Task: estimate the RPBE result for Ruddlesden-Popper Sr2TiO4.
Answer: formation energy per atom -2.86 eV/atom
In experiments on it, the formation enthalpy is -2288 kJ/mol, or -3.387 eV/atom (298 K, Kubaschewski's thermochemical tables).

Q: What does DFT-PBEsol give for Al2Mo3O12 in P21/c?
A: The formation energy per atom is -2.32 eV/atom.

Q: What does hybrid DFT (HSE06) give for WOF4 in P-1 (remark: it relaxed far from the starting structure)?
A: The formation energy per atom is -2.62 eV/atom.
As measured, WOF4 (C2/m) has a formation enthalpy of -1414.5 kJ/mol (298 K).

Task: estimate the BLYP result for Pb3BiV3O12 in Cc, No. 9.
Answer: formation energy per atom -2.10 eV/atom

Q: What does r2SCANh give for (NH4)6Sb4(SO4)3F12 in P3, No. 143?
A: The formation energy per atom is -1.32 eV/atom.

Q: What does vdW-DF3-opt2 give for Cs2Ag2TiS4 in P42/mcm?
A: The formation energy per atom is -1.09 eV/atom.

Q: What does r2SCAN+rVV10 give for Cu3Au-type ScPt3?
A: The formation energy per atom is -1.12 eV/atom.
Experiment gives it a formation enthalpy of -380 kJ/mol.

Q: What does DFT (LDA) give for KAg2SbS3 in P-1, No. 2?
A: The formation energy per atom is -0.46 eV/atom.